With GGA-PBE, we obtain for BaMn2P2 (#139) a DOS near E_F (about ±0.2 eV) of 0.601 states/eV per atom, a spin polarisation of the electronic states near the Fermi level of -36.72 % and a maximum site-projected spin moment of 1.443 μ_B. Experiment gives BaMn2P2 (ThCr2Si2-type tetragonal, I4/mmm) an ordered moment of 4.2 μB (powder, for Mn, neutron diffraction).
Calculations on CdCrO2 (#11) with GGA-PBEsol (remark: doubtful) yield a cell parameter a of 4.270 Å, a unit-cell edge length b of 3.818 Å, a cell length c of 6.927 Å and a conventional-cell β of 93.71 degrees.
With GGA-PBEsol, we obtain for BAl3Sb4 (#38) a density of 4.561 g/cm3, an average distance from each atom to its closest neighbor of 2.483 Å, a cell parameter a of 4.177 Å, a unit-cell edge length b of 8.434 Å, a cell length c of 11.96 Å and a mean distance d_avg of the 4 nearest atoms from the B site of 2.402 Å.
With PET-OMAD-S (machine-learned potential), we obtain for MoZrCN (P4/mmm) (remark: without LO-TO splitting) a highest phonon wavenumber at q = 0 (without LO–TO splitting) of 569 cm-1.
With GGA-PBE, we obtain for NbVN2 (P-6m2) a volume of 9.8 Å3/atom.
With TPSS, we obtain for Hg2Mg3S4Se (#160) a theoretical bandgap energy of 0.40 eV.
With r²SCAN, we obtain for Ag6InSi (#123) (+0.5% (001) biaxial strain) a relative change in the (001) interplanar spacing of -0.684 %.
With MS2, we obtain for MnPd2Cu (#225) a DOS near E_F (about ±0.2 eV) of 0.225 states/eV per atom, a spin polarisation of the electronic states near the Fermi level of -1.54 % and a maximum site-projected spin moment of 3.996 μ_B.
Calculations on TiTaCo6 (P4/mmm) (+2.4% uniaxial strain along [100]) with GGA-PBEsol yield a DOS near E_F (about ±0.2 eV) of 1.071 states/eV per atom.
Calculations on CuAsF4 (R-3m) with LDA yield an E_form of -1.61 eV atom⁻¹.
With PW91, we obtain for Nb6WC2N5 (P3m1) (+0.5% biaxial strain in the (0001) plane) (remark: doubtful: it includes the strain energy of another functional's geometry) an E(ε) − E(0) of -3.958 meV atom⁻¹.
With GGA-PBE, we obtain for PbZrO3 (#38) (-1.5% (100) biaxial strain) a theoretical smallest valence-to-conduction band gap at the same k-point of 2.706 eV.
Calculations on ordered Ge0.875Si0.125 (#38) (+2.25% shear, axes [001] and [100]) with Tersoff (force field) yield a lowest Γ-point phonon frequency excluding acoustic modes (imaginary reported as negative) of 109.1 cm-1.
Calculations on ErAgSn (#216) with SevenNet-0 (machine-learned potential) yield a bulk modulus of 73 GPa.
Calculations on KPbAs (P63/mmc) with MS2 (remark: doubtful: it includes the strain energy of another functional's geometry) yield an E_form of -0.13 eV atom⁻¹.
With CHGNet 0.3.0 (machine-learned potential), we obtain for Ba3WO6 (R-3) a volume of 19.3 Å3/atom.
Calculations on beta-K2CO3 (under uniaxial strain of +0.5% in the [010] direction) with GGA-PBE yield a volume of 16.6 Å3/atom. When unstrained K2CO3 (P21/c) is measured, the volume is 15.71 Å³/atom (diffraction).
With GGA-PBE, we obtain for paraelectric hexagonal YGaO3 a bulk modulus of 160 GPa.
With HSE06, we obtain for HfZrTi2O8 (#89) (under uniaxial strain of -4.5% in the [110] direction) a theoretical bandgap energy of 4.50 eV.
Calculations on GaAlAsSb (R3m) with GGA-PBE (remark: without LO-TO splitting) yield a highest phonon wavenumber at q = 0 (without LO–TO splitting) of 312 cm-1.
Calculations on Al4N3F3 (#5) (+2% (001) biaxial strain, out-of-plane dimension fixed) with GGA-PBE (remark: doubtful) yield an E(ε) − E(0) of 5.310 meV atom⁻¹.
With LDA, we obtain for 1T-PdSe2 (P-3m1) a DOS near E_F (about ±0.2 eV) of 0.406 states/eV per atom and an average v_F of 5.898 10⁵ m/s.
With GFN1-xTB (tight binding), we obtain for hexagonal-diamond Ge (+3.6% (10-10) biaxial strain, out-of-plane dimension fixed) (remark: without LO-TO splitting) a highest phonon wavenumber at q = 0 (without LO–TO splitting) of 210 cm-1. When unstrained Ge (4-layer polytype, P63/mmc) is measured, the highest zone-centre phonon is 299 cm⁻¹ (powder, Raman).
With GGA-PBEsol, we obtain for L10 NiPd (P4/mmm) a volume of 12.7 Å3/atom.
With GGA-PBEsol, we obtain for Hf3Zr3SiC2N3 (#8) (+1.6% (001) biaxial strain) a distance from C to its farthest first-shell neighbor of 2.394 Å and a relative change in the (001) interplanar spacing of -1.135 %.
With revPBE, we obtain for TiO2 (#152) a volume of 20.3 Å3/atom. Experimentally, TiO2 (P42/mnm) has a volume of 10.39 Å³/atom (diffraction).
Calculations on Rb2CaH2Cl2 (#123) (at the lattice parameters of K2CaH2Cl2) with SevenNet-l3i5+D3(BJ) (machine-learned potential) yield a lowest Γ-point phonon frequency excluding acoustic modes (imaginary reported as negative) of 40.25 cm-1.
Calculations on Hf3SnO8 (#215) (pressure: 2.5 GPa) with LDA yield a hole effective mass (harmonic mean over directions) of 1.579 m_0.
Calculations on cubic BaZrO3 (Pm-3m) (on the lattice of SrZrO3) with GGA-PBEsol (remark: doubtful) yield a hole effective mass (harmonic mean over directions) of 1.171 m_0.
With PBE+D3(BJ), we obtain for GaBNP (#187) (-0.5% (0001) biaxial strain) an electron band mass of 0.21 m_0.
With MACE-MPA-0 (machine-learned potential), we obtain for a 2D slab of SnS2 a lowest Γ-point phonon frequency excluding acoustic modes (imaginary reported as negative) of 193.2 cm-1.
With GGA-PBEsol, we obtain for CoMnSb (#119) (remark: not the ground state) a density of 8.195 g/cm3, an average distance from each atom to its closest neighbor of 2.494 Å, a cell parameter a of 4.092 Å, a cell length c of 5.703 Å and a mean distance d_avg of the 8 nearest atoms from the Co site of 2.494 Å.